Simulation summary

Crystal & Symmetry & Method & Remark & Top optical phonon [cm-1] & observed \\
\hline
monoclinic YAgS₂ & C2/m & PET-OMAD-S+D3(BJ) (machine-learned potential) & without LO-TO splitting & 331 & - \\
cubic Mn₃CoSi & P2₁3 & r2SCAN & doubtful; without LO-TO splitting & 339 & - \\
monoclinic Pd₅Au₇ & C2/m & EAM (force field) & without LO-TO splitting & 161 & - \\
orthorhombic CaAu₂Zn₅ & Immm & SevenNet-l3i5 (machine-learned potential) & without LO-TO splitting & 192 & - \\
Pd2CuIn & I4/mmm & PBEsol & without LO-TO splitting & 208 & - \\
tetragonal CaPtCuGa₂ & P4/nmm & PET-OMat-S (machine-learned potential) & without LO-TO splitting & 212 & - \\
Pt3Pd2 & I4/mmm & PET-OMat-S (machine-learned potential) & without LO-TO splitting & 193 & - \\
orthorhombic AuCu₃ & Pmmm & PET-OMat-S (machine-learned potential) & without LO-TO splitting & 217 & - \\
monoclinic SnTiO₃ & P2₁/m & PBEsol & without LO-TO splitting & 770 & SnTiO3 (R-3): highest zone-centre phonon = 706 cm⁻¹ (powder, 300 K, Raman) \\
monoclinic Ca₃Au₄Ge₂ & C2/m & PBEsol & without LO-TO splitting & 224 & - \\
Nb5Mo4Fe & P4/mmm & SevenNet-0 (machine-learned potential) & without LO-TO splitting & 236 & - \\
monoclinic Ta₂RuSi₂ & C2/m & SevenNet-l3i5 (machine-learned potential) & without LO-TO splitting & 489 & - \\
cubic AgTeF₆ & Fm3̄m & PET-MAD-S 1.6 (machine-learned potential) & without LO-TO splitting & 454 & - \\
BaRhPd2Ga4 & R-3m & MACE-MPA-0 (machine-learned potential) & without LO-TO splitting & 167 & - \\
tetragonal Rb₂TeCl₂Br₄ & I4/m & PET-OMAD-S (machine-learned potential) & without LO-TO splitting & 255 & - \\
rhombohedral Pt₃Cu₄ & R3m & PBEsol & without LO-TO splitting & 262 & - \\